Task: estimate the r2SCAN meta-GGA result for the (013) surface of LaMg7Al5 (Imm2).
Answer: surface energy σ 0.84 J/m²

Q: What does a thermal average over PBEsol's bands (fitted to HSE06's, with spin-orbit coupling) give for cubic Zr₃N₄ (carriers: electrons)?
A: The n-type conductivity effective mass is 0.41 m_0.

Task: estimate the r2SCAN meta-GGA result for In₃SeS₃ (#217).
Answer: cell volume per atom 23.3 A^3/atom

Task: estimate the HSEsol result for InSbS3 (Pnma).
Answer: cell volume per atom 23.4 A^3/atom

Q: What does r2SCAN meta-GGA give for MgIn₂Se₃ (#156)?
A: The formation enthalpy is -0.85 eV per atom.

Q: What does HSEsol give for ZnTa2O6 (R3)?
A: The magnetic moment per atom is 0.00 Bohr magnetons per atom.

Q: What does vdW-DF-cx give for As5Te4 (P-3m1)?
A: The magnetic moment per atom is 0.00 Bohr magnetons per atom.

Q: What does r²SCAN, from the Fermi surface give for HfN (#194)?
A: The ⟨ω_p⟩ is 2.55 eV.
Experimentally, HfN (Fm-3m) has a plasma energy of 7.3 eV (film, 295 K, Drude-Lorentz fit to published optical spectra).

Task: estimate the r2SCAN meta-GGA result for B₆As (#166).
Answer: theoretical direct band gap 2.93 eV
In experiments on B6As (R-3m), the smallest direct gap is 3.46 eV (film, room-temperature spectroscopic ellipsometry).

Q: What does r2SCAN meta-GGA give for LiSrPO₄ (#173)?
A: The magnetic moment per atom is 0.00 Bohr magnetons per atom.

Q: What does r²SCAN+rVV10 give for Na₃SnBi₂ (#74)?
A: The density ρ is 6.10 g/cc, the energy above the lowest-energy combination of other phases is 21 meV per atom, the cohesive energy is 2.33 eV per atom and the density of states at the Fermi level is 0.25 per eV per atom.

Q: What does r2SCAN meta-GGA give for RbTlZn3O4 (C2)?
A: The magnetic moment per atom is 0.00 Bohr magnetons per atom.